Calculated properties

When orthorhombic CuNi2Co [Cmmm] is calculated with PBE, the net magnetization is 0.68 μB/atom.
We ran rev-vdW-DF2 on rhombohedral AgNi [R-3m] and found that its net magnetization is 0.13 μB/atom.
We ran LDA on tetragonal Mn2LaGe2 [I4/mmm] (-1.5% biaxial strain in the (001) plane) and found that its net magnetization is 0.66 μB/atom. Experiment gives Mn2LaGe2 (I4/mmm) a net moment of 0.624 μB/atom (roughly, the net moment of a noncollinear order, at 10 K, by SQUID magnetometry, on a single crystal).
When hcp Ni (+1.5% biaxial strain in the (0001) plane) is calculated with revPBE, the net magnetization is 0.66 μB/atom. Experimentally, unstrained Ni (fcc, Fm-3m) has a saturation moment per atom of 0.604 μB.
We ran MS2 on spinel V3O4 (-1.2% biaxial strain in the (001) plane) and found that its net magnetization is 1.00 μB/atom.
When ilmenite-type NiMnO3 (+3% uniaxial strain along [1-100]) is calculated with PW91 (remark: not the ground state), the net magnetization is 1.00 μB/atom. In experiments on unstrained NiMnO3 (R-3), the saturation moment per atom is 0.152 μB (0 K).
When rhombohedral IrLaBa2O6 [R-3] (-1.2% biaxial strain in the (0001) plane) is calculated with revPBE, the net magnetization is 0.20 μB/atom.
We ran LDA on TiMo2ReS8 [P3m1] (remark: doubtful: the smearing may have much effect on the result) and found that its net magnetization is 0.00 μB/atom.
We ran PBE+U on monoclinic Hf2MnTlF11 [C2/m] and found that its net magnetization is 0.33 μB/atom.
When rhombohedral Ru9Mn2Hf [R3m] is calculated with PBE, the net magnetization is 0.03 μB/atom.
When tetragonal ordered FeSe0.5Te0.5 [P4/nmm] (+3% uniaxial strain along [110]) is calculated with revPBE, the net magnetization is 1.02 μB/atom.
When L10 NiFe [P4/mmm] is calculated with LDA, the net magnetization is 1.50 μB/atom. Measurements on Fe0.5Ni0.5 (alloy, Fm-3m) find a saturation moment per atom of 1.65 μB (magnetisation).
When cubic RuSnBa2O6 [Fm-3m] is calculated with PBE, the net magnetization is 0.22 μB/atom.
We ran r²SCAN on cubic Mn2CuS4 [Fd-3m] (at 1.5 GPa) and found that its net magnetization is 1.00 μB/atom.
When rhombohedral TiFe2PbO6 [R3] (+1% biaxial strain in the (0001) plane) is calculated with AM05, the net magnetization is 0.00 μB/atom.
We ran r²SCAN+rVV10 on trigonal VTiI6 [P-31m] (+0.5% uniaxial strain along [0001]) and found that its net magnetization is 0.37 μB/atom.
We ran PBE on rhombohedral Fe6LiGe4 [R-3m] and found that its net magnetization is 0.00 μB/atom.
We ran PBE on monoclinic ordered MnRhSb0.5As1.5 [Pm] and found that its net magnetization is 0.00 μB/atom.
When CrSBr [Pmmn] (spins alternating (110) planes) is calculated with LDA+U, the net magnetization is 0.00 μB/atom. Measurements on CrSBr (orthorhombic layered van der Waals, Pmmn) find a saturation moment per atom of 0.9167 μB (single crystal, in a saturating field, magnetization).
When tetragonal CuScRbN2 [P-4m2] (+5.4% shear strain between [100] and [001]) is calculated with PW91, the net magnetization is 0.00 μB/atom.
When LiNi2O2F [P4/nmm] is calculated with PBE+U, the net magnetization is 0.00 μB/atom.
We ran MS2 on orthorhombic RuMn3La4Si4 [Pmm2] and found that its net magnetization is 0.49 μB/atom.
When a free-standing 2D crystal of BiMnSbTe4 is calculated with LAK, the net magnetization is 0.71 μB/atom.
We ran PW91 on cubic IrCoMo6 [Pm-3] (-0.75% biaxial strain in the (111) plane) and found that its net magnetization is 0.21 μB/atom.